Computed values

At the r2SCAN+rVV10 level, rhombohedral Y₈Si₃PTe₄ in R-3m, #166 shows a bandwidth of hyperbolic dispersion of 0.00 eV and an interband ε2 averaged over 800–2500 nm of 5.8.
According to r2SCAN+rVV10, monoclinic calcium lead telluride (CaPb₅Te₆) in C2/m, #12 has a 6s-projected electron count per Pb site in the occupied bands of 1.9, an occupied Pb 6s band center relative to the valence band maximum of -7.46 eV, a 6p-projected electron count per Pb site in the occupied bands of 1.8, a 5s-projected electron count per Te site in the occupied bands of 1.8, an occupied Te 5s band center relative to the valence band maximum of -10.54 eV and a 5p-projected electron count per Te site in the occupied bands of 4.6.
According to DFT-r2SCAN, Y2Ru2Al in Immm has a closest Ru–Al contact distance of 2.58 Å and a closest Y–Ru contact distance of 2.97 Å.
At the DFT-r2SCAN level, tetragonal Hf-Ru-Al compound HfRuAl₅ in P4/mmm, #123 shows a reflectance (λ = 450 nm) of 43 %, a reflectance (λ = 550 nm) of 52 %, a reflectance (λ = 633 nm) of 54 % and a reflectance (λ = 650 nm) of 53 %.
According to r2SCAN+rVV10, triclinic C₂₈H₂₈P₆ in P-1, #2 has an electron DOS mass mde of 2.4 m_0, a NC (300 K) of 9.2e+19 cm^-3, an energy separation to the next conduction band of 0.15 eV, a valence band DOS mass of 16 m_0, an effective density of states for holes at room temperature of 1.6e+21 cm^-3 and an energy separation between the two highest valence bands of 0.11 eV.
At the DFT-r2SCAN level, tetragonal Sc-Ag-In compound Sc₅AgIn₄ in P4/mmm, #123 shows an atomic volume of 21.9 A^3/atom.
At the DFT-r2SCAN level, tetragonal Zn-In-Ga compound Zn₂In₂Ga in P4/mbm, #127 shows a Bader volume averaged over Zn sites of 16.9 Å3, a Bader volume averaged over In sites of 23.2 Å3 and a Bader volume averaged over Ga sites of 21.0 Å3.
According to DFT-r2SCAN, cubic Mg-Ti-Pd compound Mg₃TiPd₂ in Fd-3m, #227 has a plasma energy of 2.63 eV, a root-mean-square Fermi velocity of 2.90 ×10⁵ m/s and a ρλ of 23.3 ×10⁻¹⁶ Ω m².
At the DFT-r2SCAN level, rhombohedral Ca-Y-Zn compound CaY₂Zn₉ in R-3m, #166 shows a calcium electric field gradient (Vzz) of 0.68 ×10²¹ V/m², an electric field gradient asymmetry η at the calcium nucleus of 0.00, a modulus of the calcium nuclear quadrupole coupling e²Qq/h of 0.667 MHz, a maximum calcium nuclear quadrupole resonance (NQR) frequency of 0.143 MHz, an yttrium electric field gradient (Vzz) of 0.79 ×10²¹ V/m² and an electric field gradient asymmetry η at the yttrium nucleus of 0.00.
At the DFT-r2SCAN level, orthorhombic Zr-Ni-Cu compound ZrNiCu in Cmcm, #63 shows a bandwidth of hyperbolic dispersion of 0.00 eV and an interband ε2 averaged over 800–2500 nm of 37.
At the DFT-HSE06 level, monoclinic C₁₄H₁₆B₂F₄N₄ in P2₁/c, #14 shows a calculated E_gap of 2.46 eV.
At the DFT-r2SCAN level, Sc2Cu3Ga4 in Cmce shows a reflectance (λ = 450 nm) of 46 %, a reflectance (λ = 550 nm) of 53 %, a reflectance (λ = 633 nm) of 62 % and a reflectance (λ = 650 nm) of 63 %.
At the r2SCAN+rVV10 level, monoclinic C₉H₁₃NO₆S in P2₁, #4 shows a rigidity modulus of 7.3 GPa, a Young's modulus of elasticity of 19.6 GPa, a ν of 0.35, a volumetric mass density of 1.59 g/cc, a bulk modulus under hydrostatic loading of 20.8 GPa and a universal elastic anisotropy (AU) of 4.3.
According to r2SCAN+U, CrSnF5 in Immm has a ΔEf of -2.70 eV/atom.
At the DFT-r2SCAN level, cubic Cu-Mn-Sn compound Cu₂MnSn in Fm-3m, #225 shows a Bader volume averaged over Cu sites of 14.0 Å3, a Bader volume averaged over Mn sites of 12.3 Å3 and a Bader volume averaged over Sn sites of 19.3 Å3.
At the DFT-r2SCAN level, tetragonal Mg-Au-Ga compound Mg₅Au₄Ga in P4/mmm, #123 shows an absorption cross section per unit volume of a small sphere in water from 400 to 700 nm of 8.2 μm²/μm³ and an absorption cross section per unit volume of a small sphere in water from 700 to 1350 nm of 1.5 μm²/μm³.
At the r2SCAN+rVV10 level, monoclinic Ba₆SeS₃Br₂ in C2/m, #12 shows an ε″ (interband, 3 eV) of 0.15 and an ε″ (interband, 5 eV) of 2.8.
According to r2SCAN+rVV10, monoclinic barium aluminum tin sulfide (BaAl₂SnS₆) in C2/c, #15 has a B0 of 55 GPa.
According to r2SCAN+U, monoclinic K₃PuO₄(OH)₂·2H₂O in P2₁/c, #14 has an on-site magnetic moment m_Pu of 0.98 μ_B.
According to DFT-r2SCAN, tetragonal Pd-Cu-Bi compound Pd₂CuBi in P4/mmm, #123 has a palladium electric field gradient (Vzz) of 0.34 ×10²¹ V/m², an electric field gradient asymmetry η at the palladium nucleus of 0.00, a modulus of the palladium nuclear quadrupole coupling e²Qq/h of 5.45 MHz, a maximum palladium nuclear quadrupole resonance (NQR) frequency of 1.64 MHz, a copper electric field gradient (Vzz) of 1.64 ×10²¹ V/m² and an electric field gradient asymmetry η at the copper nucleus of 0.00.
At the DFT-r2SCAN level, tetragonal CeRuPO in P4/nmm, #129 shows a magnetisation μ0M of 0.13 T and a spin polarization at the Fermi level of 74 %. Experimentally, it has a saturation moment per atom of 0.3 μB (tetragonal ZrCuSiAs type, single crystal, in a saturating field, in the basal plane, magnetization).
According to DFT-r2SCAN, CaHf(BO3)2 in R-3 has an energy separation between the two highest valence bands of 0.31 eV.
At the DFT-r2SCAN level, monoclinic copper tin sulfide (Cu₂SnS₂) in Pm, #6 shows a stiffness coefficient c46 of -3.2 GPa.
According to DFT-r2SCAN, tetragonal YIn(PO₄)₂ in I-4m2, #119 has a calculated E_gap of 4.14 eV.
According to DFT-r2SCAN, Mo2RhPt5 in Amm2 has an average partial charge on molybdenum by Bader partitioning of 1.24 e, an average partial charge on rhodium by Bader partitioning of -0.14 e and an average partial charge on platinum by Bader partitioning of -0.47 e.
According to DFT-r2SCAN, pašavaite (Pd₃Pb₂Te₂) has an absorption cross section per unit volume of a small sphere in water from 400 to 700 nm of 14 μm²/μm³ and an absorption cross section per unit volume of a small sphere in water from 700 to 1350 nm of 6.0 μm²/μm³.
According to DFT-r2SCAN, Ru2CrSn in Fm-3m has a maximum sphere-projected spin moment of 2.57 μ_B.
At the DFT-r2SCAN level, orthorhombic La-Ni-In compound LaNiIn in Pnma, #62 shows an ε″ (interband, 0.5 eV) of 43, an ε″ (interband, 0.75 eV) of 42, an ε″ (interband, 1 eV) of 41, an ε″ (interband, 1.25 eV) of 39, an ε″ (interband, 1.5 eV) of 27 and an ε″ (interband, 2 eV) of 22.
At the DFT-r2SCAN level, monoclinic Zr-Co compound Zr₅Co₂ in C2/c, #15 shows a cobalt electric field gradient (Vzz) of 6.03 ×10²¹ V/m², an electric field gradient asymmetry η at the cobalt nucleus of 0.75, a modulus of the cobalt nuclear quadrupole coupling e²Qq/h of 61.2 MHz and a maximum cobalt nuclear quadrupole resonance (NQR) frequency of 12.3 MHz.
According to DFT-r2SCAN, orthorhombic Hf-Zr-Al compound Hf₂Zr₃Al in Pmc2₁, #26 has an unscreened Drude plasma frequency ħω_p of 2.30 eV, a lowest bare plasma energy over all polarisations of 2.06 eV, a position of the lowest plasmon resonance of 16.31 eV, a quasi-static Q_LSPR (−ε1/ε2) at 633 nm of 0.02, a solar absorptance of an opaque sample of 39 % and a T_lum (film thickness 10 nm) of 17 %.
At the DFT-r2SCAN level, orthorhombic V-W-Ru compound V₄W₃Ru in Pmmm, #47 shows an average partial charge on vanadium by Bader partitioning of 0.83 e, an average partial charge on tungsten by Bader partitioning of -0.69 e and an average partial charge on ruthenium by Bader partitioning of -1.25 e.
According to r2SCAN+rVV10, Tl2HgPdCl6 in C2/m has a ΔEf of -0.97 eV/atom.